Calculations on A15 V3Si (-1.5% uniaxial strain along [111]) with r²SCAN yield a volume per atom of 12.8 Å³ per atom. Experiment gives unstrained V3Si (Pm-3n) a volume of 13.24 Å³/atom (diffraction).
With MACE-MPA-0 (machine-learned potential), we obtain for Ca2Sc3O6 (space group C2/m, No. 12) a volume per atom of 13.4 Å³ per atom.
Calculations on Yb3InC (space group Pm-3m, No. 221) with CHGNet 0.3.0 (machine-learned potential) yield a volume per atom of 25.4 Å³ per atom.
Calculations on Cu6Si2O7 (space group C2/m, No. 12) with GGA-PBEsol yield a volume per atom of 11.1 Å³ per atom.